Calculated properties

At the MS-B86bl level, Hf2ZrV3N6 (P-62m) shows a calculated band gap of 0.0 eV.
At the MS0 level, Li3AcBi2 (P-3m1) shows a formation energy of -0.8 eV/atom.
According to DFT-LDA, Sr3Sb2O8 (R-3m) has an electron effective mass of 0.36 m_e.
At the MACE-MPA-0 (machine-learned potential) level, Hf2V3Os (R-3m) shows a volume of 16 Å³/atom.
According to PET-OMat-S (machine-learned potential), SnWS4 (P-4m2) has an elastic constant C44 of 32.09 GPa, a Poisson's ratio (Hill average) of 0.271, a longitudinal speed of sound in a polycrystal of 4.116 km/s, a transverse speed of sound in a polycrystal of 2.308 km/s and an elastic Debye temperature of 275.7 K.
At the SOGGA level, PdPt2AgO6 (Cmmm) (+2.4% biaxial strain in the (001) plane) shows a density of states within about 0.2 eV of the Fermi level of 0.383 states/eV per atom, an energy relative to the unstrained cell of 13.20 meV/atom and a mean in-plane stress, positive in tension of 7.809 GPa.
At the DFT (PBEsol) level, ordered Mo0.5W0.5Si2 (P4/nmm) (biaxial ε_∥ = +2%, (001) plane) shows a volume of 14 Å³/atom.
According to HSE06 hybrid DFT, Y4FeRuCo2 (Pm) (biaxial ε_∥ = -0.75%, (010) plane) (remark: doubtful: the cells may be in different spin or electronic states, so their differences needn't come from the stated change) has a density of states within about 0.2 eV of the Fermi level of 0.576 states/eV per atom, a spin polarisation near the Fermi level of -13.56 %, a largest spin moment on one atom of 3.039 μB and an energy relative to the unstrained cell of 0.471 meV/atom.
At the G0W0+BSE level, hexagonal LiO (P63/mmc) (-4.5% biaxial strain in the (10-10) plane) shows a binding energy of the lowest direct exciton of 2.543 eV, an energy of the lowest bright exciton of 6.423 eV and a refractive index at 589 nm with excitons of 1.623.
According to r2SCAN+rVV10, ordered Si0.5Ge0.5S2 (P-3m1) has a calculated band gap of 0.9 eV.
At the DFT-LDA level, Ca2CoO3 (Immm) (constrained to the Ca2MnO3 lattice) shows a magnetic moment of 0.0 μB/atom.
At the r2SCAN meta-GGA level, half-Heusler TiPdGe shows a volume of 17 Å³/atom. When TiPdGe (P-62m) is measured, the volume is 15.52 Å³/atom (293 K, diffraction).
According to SevenNet-0 (machine-learned potential), Ti3SiO (Pm-3m) has a lowest optical phonon at the zone centre (negative if imaginary) of 126.9 cm⁻¹.
According to r2SCAN meta-GGA, Co2B (I4/mcm) has a calculated band gap of 0.0 eV. When Co2B (I4/mcm) is measured, the band gap is 0 eV (a metal, no gap).
At the GFN1-xTB (tight binding) level, InAlP2 (P-4m2) (+3% uniaxial strain along [001]) shows an energy relative to the unstrained cell of 3.474 meV/atom and a uniaxial stress, positive in tension of 1.619 GPa.
According to DFT (PBEsol), CoCuO4 (I41md) (16 GPa) has a lattice constant a of 5.912 Å, a lattice constant c of 5.768 Å, a density of 6.144 g/cm³, a mean distance to the nearest neighbour of 1.798 Å, a shortest distance from Cu to its first shell of neighbours of 1.815 Å and a longest distance from Cu to its first shell of neighbours of 1.905 Å.